DFT results

Formula  Space group  System  Theory  Remark  Phonon-induced electrical resistivity parallel to the basal plane at 300 K [μΩ·cm]  c-axis resistivity due to electron-phonon scattering at 300 K [μΩ·cm]  λ_e-ph  Conduction-electron mean free path at 300 K [nm]  experiment
NbPdAl  P63/mmc, no. 194  on the lattice of NbPdGa  DFT-r2SCAN  -  77.09  28.82  0.954  2.283  -
211 MAX phase Ti2AlC  -  -  DFT-r2SCAN  -  8.384  32.89  0.161  15.67  resistivity 36 μΩ cm (295 K)
cubic rhenium trioxide  -  +1% uniaxial strain along [111]  DFT-PBEsol  -  5.286  5.123  0.202  26.14  unstrained ReO3 (Pm-3m): resistivity 10 μΩ cm (300 K), resistivity 6.95 μΩ cm (300 K)
CaScTaAu2  I-4m2  -  DFT-PBEsol  doubtful  162.2  166.1  0.436  3.177  -
RhIr2  P-3m1, no. 164  -  DFT-PBEsol  -  4.603  5.093  0.366  9.005  -
InSi2  R-3m, no. 166  -  DFT-r2SCAN  -  31.29  13.95  1.008  6.783  -
LaRu2Ge2  I4/mmm  -  DFT-PBEsol  -  28.75  9.773  0.247  9.561  -
PdRh2  I4/mmm  -  DFT-r2SCAN  -  11.05  12.66  0.519  4.313  -
Au2Cu  I4/mmm, no. 139  -  DFT-PBEsol  -  3.125  3.281  0.185  29.55  -
TiMoSi4  P4/mmm, no. 123  -  DFT-PBEsol  -  18.50  27.49  0.388  8.676  -
Zr2ZnN  R-3m, no. 166  -  DFT-r2SCAN  -  34.17  51.68  0.531  4.460  -
Ca2Pd3Cu  R-3m  -  DFT-r2SCAN  -  10.99  8.579  0.153  17.57  -
Ba2CuSi  R3m, no. 160  on the lattice of Ba2PtSi  DFT-PBEsol  -  76.44  107.8  0.573  4.213  -
Sr2CaAu  P4mm, no. 99  -  DFT-r2SCAN  -  18.86  15.14  0.189  13.87  -
Al2LaPtGa  I4mm, no. 107  -  DFT-r2SCAN  -  23.44  41.75  0.514  6.700  -
PdCd2  I4/mcm, no. 140  -  DFT-PBEsol  -  8.749  20.98  0.303  14.65  -